## tetragonal Sn2RhNiCo2Mn2 (P-4m2, #115)
r2SCAN meta-GGA results
elastic shear modulus: 80 GPa
Young's modulus E: 206 GPa

## CaPt (P4/mmm)
r2SCAN meta-GGA results
D_calc: 9.42 g cm⁻³
signed distance to the hull of all other phases (positive above): 50 meV atom⁻¹
cohesive energy per atom: 4.80 eV atom⁻¹
density of states at the Fermi level: 0.26 per eV per atom

## cubic NbTi3C4 (Pm-3m, #221), (100) surface plane, slab: large
r2SCAN meta-GGA results
Ead of H using r²SCAN: -0.38 eV

## hexagonal Ag3YSi2O7 (P6_3/m, #176)
r2SCAN meta-GGA results
D_calc: 5.36 g cm⁻³
signed distance to the hull of all other phases (positive above): 24 meV atom⁻¹
cohesive energy per atom: 5.44 eV atom⁻¹

## orthorhombic TiGeSb (Pnma, #62)
r2SCAN meta-GGA results
D_calc: 7.06 g cm⁻³
signed distance to the hull of all other phases (positive above): 43 meV atom⁻¹
cohesive energy per atom: 4.10 eV atom⁻¹
density of states at the Fermi level: 0.52 per eV per atom

## rhombohedral Nb2Ag2O7 (R3m, #160)
r2SCAN meta-GGA results
maximum local moment m_max: 0.73 Bohr magnetons
μ_0M_s: 0.00 T
magnitude of the spin polarisation of the Fermi-level density of states: 0.00 %
energy change from FM to the most stable non-FM ordering: -5 meV per magnetic atom

## tetragonal AlAgS2 (P-4m2, #115)
HSE06 hybrid DFT results
calculated direct band gap: 2.73 eV
measured: AlAgS2 (I-42d): band gap = 3.13 eV (single crystal, room-temperature gap)

## orthorhombic Ni9Si (Cmmm, #65)
r2SCAN meta-GGA results
net spin moment: 0.51 μB per atom

## orthorhombic Bi2SiO5 (Cmc2_1, #36)
HSE06 hybrid DFT results
mean atomic volume: 14.1 Å³ per atom

## triclinic Mo4TiHf12Sc7N24 (P1, #1)
r2SCAN meta-GGA results
mean atomic volume: 11.2 Å³ per atom

## CsLiHfSe3 (Cmcm)
HSE06 hybrid DFT results
calculated bandgap: 1.89 eV

## cubic IrCr3Cu2Se8 (P4_332, #212)
r2SCAN meta-GGA results
mean atomic volume: 19.9 Å³ per atom

## hexagonal ZrSc2N3 (P6_3/mmc, #194), (10-10) surface plane
r2SCAN meta-GGA results
surface formation energy: 1.74 J m-2

## triclinic NiCo3Si4 (P1, #1)
r2SCAN meta-GGA results
D_calc: 6.75 g cm⁻³
signed distance to the hull of all other phases (positive above): 57 meV atom⁻¹
cohesive energy per atom: 5.11 eV atom⁻¹
density of states at the Fermi level: 0.35 per eV per atom

## tetragonal Pa4SmNd3O16 (P-4m2, #115)
r2SCAN meta-GGA results
remark: 4f moments left out
net spin moment: 0.00 μB per atom

## cubic NiTe2 (Pa-3, #205)
r2SCAN meta-GGA results
elastic shear modulus: 45 GPa
Young's modulus E: 104 GPa

## triclinic V7Te10 (P-1, #2), (1-10) surface plane
r2SCAN+rVV10 results
surface formation energy: 0.66 J m-2

## monoclinic In23EuAs8Se23Br (Cm, #8)
r2SCAN+rVV10 results
D_calc: 5.32 g cm⁻³
signed distance to the hull of all other phases (positive above): 44 meV atom⁻¹
cohesive energy per atom: 3.32 eV atom⁻¹

## orthorhombic YP3O9 (C222_1, #20), Cu in an interstitial position (Cu_i)
r2SCAN, against HSE06's band edges results
donor CTL below the CB minimum: 3.37 eV
acceptor CTL w.r.t. VBM: 4.24 eV
distance of the deepest charge transition level from the closer band edge: 3.37 eV

## Ni3Al2Si3 (R-3m), (10-14) surface, no spin
r2SCAN meta-GGA results
surface formation energy: 1.52 J m-2

## orthorhombic RuNiMo2 (Pmmn, #59)
r2SCAN meta-GGA results
D_calc: 10.64 g cm⁻³
signed distance to the hull of all other phases (positive above): 33 meV atom⁻¹
cohesive energy per atom: 5.55 eV atom⁻¹
density of states at the Fermi level: 0.68 per eV per atom

## monoclinic AlRbS2 (C2/c, #15)
r2SCAN+rVV10 results
ΔEf: -1.52 eV atom⁻¹

## cubic Cs2PoTeO6 (Fm-3m, #225)
r2SCAN meta-GGA results
elastic shear modulus: 78 GPa
Young's modulus E: 195 GPa

## monoclinic AsP3S6 (Pc, #7)
HSE06+D3 results
ΔEf: -0.17 eV atom⁻¹

## rhombohedral Ba3Sb2O8 (R-3m, #166)
r2SCAN meta-GGA results
net spin moment: 0.00 μB per atom

## cubic AlY4Se3 (Pm-3m, #221)
r2SCAN meta-GGA results
ΔEf: -1.64 eV atom⁻¹

## Ti2Ta3Ni13Te2 (P-4m2), (001) surface, no spin
r2SCAN meta-GGA results
surface formation energy: 0.06 J m-2

## orthorhombic Ag2NiHf4Te (Cmcm, #63), (010) surface plane, slab: large
r2SCAN meta-GGA results
energy of adsorption of CH3 (r²SCAN meta-GGA): 0.66 eV

## monoclinic Sn12Au3Pd8Ir (P2/m, #10), (031) surface plane
r2SCAN meta-GGA results
E_vac − EF: 4.40 eV

## AuIn15Sn16O56 (R-3m)
r2SCAN meta-GGA results
mean atomic volume: 12.2 Å³ per atom

## cubic Al7Pd16Y6 (Fm-3m, #225)
r2SCAN meta-GGA results
mean atomic volume: 17.3 Å³ per atom

## orthorhombic Si2ON2 (Ima2, #46), (310) surface plane
r2SCAN meta-GGA results
surface formation energy: 2.35 J m-2